When tetragonal K<sub>2</sub>GaH<sub>5</sub> (space group P4/mmm, no. 123) is calculated with PBEsol, the softest optical mode frequency at q = 0 (negative if unstable) is 92.05 1/cm, the average electronic part of the relative permittivity is 3.730 and the directionally averaged long-wavelength refractive index is 1.931. When hexagonal AgCl (space group P6<sub>3</sub>/mmc, no. 194) is calculated with PET-OMAD-S (machine-learned potential) (remark: without LO-TO splitting), the maximum zone-center phonon frequency (no LO-TO splitting) is 229 1/cm. Measurements on AgCl (Fm-3m) find a highest zone-centre phonon of 119 cm⁻¹ (25 K, far-infrared reflection). When cubic Ir<sub>2</sub>Si (space group Fm-3m, no. 225) is calculated with r2SCAN, the mean density of states in a window of roughly ±0.2 eV centred on E<sub>F</sub> is 0.787 states/eV per atom, the ⟨v<sub>F</sub>⟩ is 6.747 10⁵ m/s, the G<sub>H</sub> is 72.88 GPa, the E<sub>Hill</sub> is 201.0 GPa, the elastic constant C<sub>11</sub> is 484.6 GPa and the elastic constant C<sub>12</sub> is 172.7 GPa. We ran PBEsol on tetragonal RbAlSiO<sub>4</sub> (space group I-4, no. 82) (remark: doubtful: the cell is unstable against strain in DFT) and found that its elastic constant C<sub>11</sub> is 128.7 GPa, its elastic constant C<sub>12</sub> is 4.14 GPa, its elastic constant C<sub>13</sub> is 40.27 GPa, its elastic constant C<sub>33</sub> is 97.60 GPa and its elastic constant C<sub>44</sub> is -55.21 GPa. We ran PBEsol on HgMn<sub>2</sub>Y (space group R3m) (remark: doubtful) and found that its net magnetization is 0.05 μB/atom. We ran PBEsol on SmSb2O4Br (space group P4/mmm) and found that its v<sub>t</sub> (polycrystal) is 2.518 km/s and its Debye temperature from elastic constants is 329.2 K. We ran PET-OMat-S (machine-learned potential) on Al3CoNi2 (space group P4/mmm) and found that its softest optical mode frequency at q = 0 (negative if unstable) is 143.9 1/cm. When rhombohedral In<sub>2</sub>Se (space group R-3m, no. 166) is calculated with PET-MAD-S 1.6 (machine-learned potential), the V/N is 27.9 A^3/atom. We ran vdW-DF-C09 on orthorhombic Ba<sub>4</sub>PCl<sub>5</sub> (space group Immm, no. 71) and found that its hole effective mass (harmonic mean over directions) is 2.258 m_e. We ran HSE06 on W2STe2Se (space group Cm) and found that its computed band-gap energy is 0.90 eV. We ran r2SCAN on LiAgAl2Te4 (space group I-4) and found that its hole effective mass (harmonic mean over directions) is 0.450 m_e. When rhombohedral Pb<sub>3</sub>Nb<sub>2</sub>O<sub>8</sub> (space group R-3m, no. 166) is calculated with r²SCAN+rVV10, the effective mass of electrons is 1.41 m_e. When SrCu2Ga3 (space group P6/mmm) (on the lattice of SrPd2Ga3) is calculated with r2SCAN, the mean density of states in a window of roughly ±0.2 eV centred on E<sub>F</sub> is 0.285 states/eV per atom, the intraband plasma frequency ω<sub>p</sub> (isotropic average) is 6.120 eV, the unscreened plasma energy in the basal plane is 6.096 eV, the Drude ħω_p (c-axis component) is 6.170 eV, the directionally averaged resistivity–mean free path product is 13.17 10⁻¹⁶ Ω m² and the product of resistivity and electron mean free path in the ab plane is 13.24 10⁻¹⁶ Ω m². When CuSiSO2 (space group Pmc21) is calculated with vdW-DF-C09 (remark: doubtful: the run may have ended in a false, metastable or unconverged electronic or spin state), the largest on-site spin moment is 0.000 Bohr magnetons. When rhombohedral Ga<sub>3</sub>AlN<sub>2</sub>As<sub>2</sub> (space group R3m, no. 160) is calculated with r²SCAN+rVV10, the V/N is 16.5 A^3/atom. When monoclinic TaTiSi<sub>4</sub> (space group Cm, no. 8) is calculated with PBEsol, the V/N is 15.4 A^3/atom.